| Formula | Space group | Case | Theory | Remark | Result | observed |
|---|---|---|---|---|---|---|
| zircon scandium vanadate (110) | - | film thickness 4.8 Å | vdW-DF3-opt2 | - | computed min. direct gap 2.869 eV | bulk ScVO4 (I41/amd): optical gap = 3.49 eV (77 K, lowest band of the luminescence excitation spectrum) |
| Cd5S2SeTe2 | Cm | neutral antisite selenium on the sulfur sublattice (SeS) (site 1 of 2), 30-atom host supercell, chemical potentials taken from the elemental phases | DFT-LDA | doubtful: it includes the strain energy of another functional's geometry | ΔEf 0.09 eV | - |
| VNi intermetallic | Pnma | substitutional titanium on the vanadium site (Ti_V) (10-fold site), 1-in-16 replacement | GGA-PBEsol | - | substitution energy -0.60 eV | - |
| Ti3Mo intermetallic | Imma | (110) facet, film thickness 9.0 Å | GGA-PBEsol | - | nearest-neighbor distance averaged over all atoms 2.599 Å; z_max − z_min of the slab's atomic positions 6.724 Å; closest atom–atom distance 2.574 Å | - |
| potassium lithium zirconium telluride (K2Li2ZrTe4) | C222 | substitutional vanadium on the zirconium site, 1-in-4 replacement | r²SCAN | - | net spin magnetic moment per cell 1 μB; largest single-site spin moment (m_max) 1.270 μB | - |
| scandium iron arsenide (ScFe4As2) | P42/mnm | (001) facet, film thickness 9.3 Å | HSE | doubtful: it includes the strain energy of another functional's geometry | γ_surf 1.00 J/m2 | - |
| Zr4N5 | C2/m | (001) surface, 13.6 Å film | HSE | - | density of electronic states g(E) within roughly 0.2 eV on either side of the Fermi level 0.184 states/eV per atom | - |
| palladium tin phosphide (Pd6Sn2P) | P31m | neutral carbon interstitial (C_i), 27-atom supercell | N12 | - | density of electronic states g(E) within roughly 0.4 eV on either side of the Fermi level 0.356 states/eV per atom | - |
| Nb2Co2In intermetallic | P4/mbm | (100) facet, film thickness 14.0 Å | MS0 | - | electron work function 4.09 eV | - |
| Ga2NAs | Pmc21 | neutral antisite arsenic on the gallium sublattice (AsGa) (site 2 of 2), 32-atom supercell | sX-LDA | - | density of electronic states g(E) within roughly 0.4 eV on either side of the Fermi level 0.017 states/eV per atom | - |
| NbPt2S3Te3 | Cm | - | r2SCAN+rVV10 | - | average distance d_avg from S to the 3 nearest atoms 2.442 Å | - |
| La2HfZrPt2 intermetallic | Ibam | (001) facet, film thickness 4.7 Å | r²SCAN | - | density of electronic states g(E) within roughly 0.2 eV on either side of the Fermi level 1.158 states/eV per atom | - |
| hexagonal GST-147 | P-3m1 | substitutional calcium on the antimony site (CaSb) (site 2 of 2), 1-in-12 replacement | rev-vdW-DF2 | - | computed largest eigenvalue gap in the neighborhood of the Fermi level 0.315 eV; computed occupied-unoccupied gap 0.000 eV | GeSb4Te7 (amorphous): optical gap = 0.5 eV (film, optical transmission) |
| beta-molybdenum monoboride | Cmcm | substitutional gold on the molybdenum site (AuMo), 25% Au doping | AM05 | - | density of electronic states g(E) within roughly 0.4 eV on either side of the Fermi level 0.383 states/eV per atom | - |
| ordered Mg0.5Zn0.5Pd | P4/mmm | - | r²SCAN | - | K0 130 GPa | - |
| SrP3 | C2/m | - | HSE | - | computed largest eigenvalue gap in the neighborhood of the Fermi level 0.977 eV; computed occupied-unoccupied gap 0.977 eV | - |
| PtNi4 intermetallic | I4/m | - | GGA-PBEsol | - | magnetization M 0.58 μB per atom | - |
| tin platinum selenide (SnPt4Se10) | P-3m1 | substitutional sulfur on the selenium site (SSe) (site 5 of 5), 2.5% S doping | r2SCAN+D3(BJ) | - | cell parameter a 3.741 Å; unit-cell parameter c 27.22 Å; ⟨d⟩ from the doped site to its 3 NNs 2.423 Å; relative change in mean atomic volume -0.123 % | - |
| In3Ga2PSb4 | Imm2 | - | DFT-LDA | doubtful: it includes the strain energy of another functional's geometry | E_form -0.08 eV per atom | - |
| Si2Te2I | P-1 | - | GLLB-SC | doubtful | electron effective mass m* 0.76 m_e | - |
| Sn2SiSe3S | Cm | - | TASK | - | electron effective mass m* 0.65 m_e | - |
| ordered W0.2Mo0.8N | P-6m2 | substitutional carbon on the nitrogen site (CN) (site 3 of 3), 1-in-20 replacement | r²SCAN | - | density of electronic states g(E) within roughly 0.4 eV on either side of the Fermi level 0.538 states/eV per atom | - |
| barium hafnium nitride (BaHf3N4) | P63/mmc | substitutional phosphorus on the nitrogen site (PN) (3-fold site), 1-in-24 replacement | mBEEF | doubtful: it includes the strain energy of another functional's geometry | substitution energy 2.23 eV | - |
| Sb2Te5 | - | neutral tellurium vacancy (VTe) (3-fold site) in a sheet, 35-atom supercell | HISS | - | computed largest eigenvalue gap in the neighborhood of the Fermi level 0.751 eV; computed occupied-unoccupied gap 0.751 eV | - |
| A15 Zr3Au | - | - | revTPSS | doubtful: it includes the strain energy of another functional's geometry | E_form -0.36 eV per atom | - |
| Ti2GaC MAX phase (11-20) | P63/mmc | film thickness 7.6 Å | GGA-PBEsol | - | density of electronic states g(E) within roughly 0.2 eV on either side of the Fermi level 0.811 states/eV per atom | - |
| Cd2ZnHg3S3Se3 | Cm | - | HSE | - | median photon energy of the optical transitions 5.308 eV | - |
| La2Nb25C27 | Immm | close pair | r²SCAN | doubtful | energy change ΔE on forming the pair from isolated defects -0.845 eV | - |
| Ga3Al2P3Sb2 | Imm2 | - | r2SCAN+SOC | - | hole effective mass (harmonic mean over directions) 0.274 m_e | - |
| vanadium dioxide (100) | P-1 | film thickness 4.6 Å | r²SCAN | - | largest single-site spin moment (m_max) 0.780 μB | - |
| Ta2CoRu3 | R-3m | - | GGA-PBEsol | - | density ρ 13.93 g/cm3; nearest-neighbor distance averaged over all atoms 2.587 Å; cell parameter a 5.015 Å; unit-cell parameter c 11.88 Å; average distance d_avg from Co to the 6 nearest atoms 2.453 Å; average distance d_avg from Ru to the 6 nearest atoms 2.490 Å | - |
| elpasolite Rb2NaCrF6 | - | substitutional barium on the rubidium site (BaRb), 1-in-6 replacement | HLE16 | - | net spin magnetic moment per cell 10 μB; largest single-site spin moment (m_max) 3.526 μB | - |